First-principles data

formula & symmetry & system & theory & remark & magnetic moment [Bohr magnetons per atom] & measured \\
\hline
BaSrZrMnO$_{6}$ & F$\bar{4}$3m & UUD spin structure & HSE06 & - & 0.10 & - \\
TiCo$_{4}$Cu & F$\bar{4}$3m & - & PBEsol & doubtful & 0.64 & - \\
Co$_{5}$In$_{2}$Ni & R3m & biaxially strained by -1% in the (10$\bar{1}$0) plane & r²SCAN & - & 1.22 & - \\
CrPt6Bi & P4/mmm & - & optPBE-vdW & - & 0.44 & - \\
Rb$_{2}$NaFeBr$_{6}$ & Immm & spin spiral with a rotation angle of 120° & HSE06 & - & 0.00 & - \\
CrSe & P63/mmc & - & MS0 & - & 2.00 & - \\
MnCoBi$_{3}$ & Cmmm & +3.6% shear, axes [001] and [010] & PBEsol & - & 0.77 & - \\
W$_{2}$VS$_{4}$Te$_{2}$ & P3m1 & - & HSE06+D3(BJ) & - & 0.11 & - \\
CrNi$_{6}$As & P4/mmm & - & MVS & doubtful: the cells may be in different spin or electronic states, so their differences needn't come from the stated change & 0.79 & - \\
WMnFeZn & F$\bar{4}$3m & in the unit cell of WMnFeAl & WC & - & 0.22 & - \\
SrOsF$_{6}$ & R$\bar{3}$m & - & PBEsol & - & 0.25 & - \\
Fe3Si & Fm-3m & -2.4% uniaxial strain along [001] & r2SCAN+SOC & - & 1.51 & unstrained Fe3Si (Fm-3m): net moment = 1.2 μB/atom (roughly) \\